When ordered MgSi0.5Ge0.5N2 [Pc] is calculated with LDA, the hole mass (harmonic mean over directions) is 1.512 m_e. When Sr3GeO5 [P-43m] (P = 15 GPa) is calculated with PBEsol, the lowest optical phonon at the zone centre (negative if imaginary) is 12.78 cm⁻¹. When BSe [R-3m] (-0.8% (0001) biaxial strain) is calculated with HSE06+D3(BJ), the theoretical band gap is 2.55 eV. When wurtzite-stannite Cu2HgGeS4 [Pmn21] is calculated with PBEsol, the highest zone-centre vibration of the computed cell is 380.0 cm⁻¹. We ran PBEsol+SOC on Zr3Sn [Pm-3m] and found that its volume is 21.5 Å³ per atom. When Zr3Sn (Pm-3n) is measured, the volume is 22.31 Å³/atom (diffraction). When TlPbGaCl6 [P3] is calculated with MGGAC, the mean electron mass is 0.79 electron masses. We ran PET-OMAD-S (machine-learned potential) on NaYAs2O7 [C2] (-2% uniaxial strain along [100]) and found that its volume is 14.5 Å³ per atom. When In6P3AsSb2 [P3m1] (uniaxially strained by -0.5% along [1-100]) is calculated with r2SCAN+D3(BJ)-ATM+SOC, the volume is 28.8 Å³ per atom. When CaNiO2 [Cmcm] is calculated with r2SCAN (remark: doubtful; without LO-TO splitting), the top optical phonon is 712 cm⁻¹. When ordered Ta0.75Nb0.25CoGe [P-43m] is calculated with PBEsol (remark: without LO-TO splitting), the top optical phonon is 319 cm⁻¹. When W5Pt [Cmmm] is calculated with r2SCAN, the elastic Debye temperature is 286.5 K. When ordered AgGa0.5Al0.5S2 [I-4] is calculated with vdW-DF3-opt2, the theoretical band gap is 1.41 eV. We ran PBEsol on HfMnAuRh [F-43m] (using the HfMnRuRh cell parameters) and found that its density of states within about 0.2 eV of the Fermi level is 0.751 states/eV per atom, its mean Fermi velocity is 4.997 10⁵ m/s, its spin polarisation near the Fermi level is -22.71 % and its largest spin moment on one atom is 3.673 μB. We ran N12 on MgZrZn [P4/nmm] and found that its lowest optical phonon at the zone centre (negative if imaginary) is 58.68 cm⁻¹. When Hg3STe2 [P63mc] is calculated with PBEsol, the elastic constant C44 is 11.23 GPa, the Poisson's ratio (Hill average) is 0.370, the longitudinal speed of sound in a polycrystal is 2.814 km/s, the transverse speed of sound in a polycrystal is 1.278 km/s and the elastic Debye temperature is 136.0 K. We ran LAK on CsTaN2 [I-42d] and found that its volume is 21.8 Å³ per atom. When YZr2Ni [P4mm] is calculated with MACE-MPA-0 (machine-learned potential), the energy of formation is -0.17 eV per atom. We ran PBEsol on CaSbAsO6 [P312] and found that its bulk modulus is 113 GPa. We ran PBEsol on ordered Ba0.5Sr0.5 [P-3m1] and found that its energy of formation is 0.01 eV per atom. We ran r2SCAN+D3(BJ) on Ca2LaP2 [R-3m] and found that its energy of formation is -1.32 eV per atom. We ran HSE06 on Mg5ZnTe6 [P-31m] (uniaxially strained by -2% along [0001]) and found that its lattice constant a is 7.282 Å, its lattice constant c is 6.653 Å, its density is 5.177 g/cm³, its mean distance to the nearest neighbour is 2.927 Å, its shortest distance from Zn to its first shell of neighbours is 2.912 Å and its longest distance from Zn to its first shell of neighbours is 2.912 Å. We ran r2SCAN+D3(BJ) on C2F6O3 [P-1] (P = 3 GPa) and found that its longest distance from O to its first shell of neighbours is 1.426 Å and its change in volume is -15.55 %. We ran r2SCAN on ordered Mg0.75Zn0.25Se [Cm] and found that its energy of formation is -1.30 eV per atom. When ordered PtGe0.5Si0.5 [Fm-3m] is calculated with PBEsol, the elastic constant C44 is 17.85 GPa, the Poisson's ratio (Hill average) is 0.457, the longitudinal speed of sound in a polycrystal is 3.905 km/s, the transverse speed of sound in a polycrystal is 1.100 km/s and the elastic Debye temperature is 152.1 K. When ZnTeO4 [P2/c] (+1.2% (010) biaxial strain) is calculated with HSE06, the lattice constant a is 4.778 Å, the lattice constant b is 5.614 Å, the lattice constant c is 5.097 Å, the density is 6.263 g/cm³, the mean distance to the nearest neighbour is 1.917 Å and the shortest distance from O to its first shell of neighbours is 1.847 Å. When LaInCu2O4 [P-3m1] is calculated with SevenNet-l3i5+D3(BJ) (machine-learned potential), the shear modulus (Hill average) is 21.42 GPa, the Young's modulus (Hill average) is 60.29 GPa, the elastic constant C11 is 129.1 GPa, the elastic constant C12 is 73.34 GPa, the elastic constant C13 is 92.42 GPa and the elastic constant C33 is 272.4 GPa. We ran HSE06 on AlNbO4 [Pnc2] and found that its volume is 10.0 Å³ per atom. When Mg6Ga3SiGe2 [C2] is calculated with PBEsol, the density of states within about 0.4 eV of the Fermi level is 0.233 states/eV per atom, the shear modulus (Hill average) is 26.77 GPa, the Young's modulus (Hill average) is 69.53 GPa, the highest zone-centre vibration of the computed cell is 316.5 cm⁻¹, the energy of mixing from Mg2GaSi and Mg2GaGe in the Amm2 structure is 0.198 meV/atom and the Poisson's ratio (Hill average) is 0.299. When Co2NiAl [P4/mmm] is calculated with PBEsol, the lowest optical phonon at the zone centre (negative if imaginary) is 187.9 cm⁻¹. We ran PBEsol on Zr4Sn2CN [P-3m1] and found that its elastic constant C33 is 255.5 GPa, its elastic constant C44 is 99.88 GPa, its Poisson's ratio (Hill average) is 0.260, its longitudinal speed of sound in a polycrystal is 5.829 km/s, its transverse speed of sound in a polycrystal is 3.320 km/s and its elastic Debye temperature is 425.4 K. We ran r2SCAN+SOC on MgAu2SnSSe3 [Cm] (remark: doubtful: the gap is so narrow that the bands may be inverted) and found that its mean electron mass is 0.12 electron masses. When CaTaNO2 [I4/mcm] is calculated with PBEsol, the bulk modulus is 196 GPa.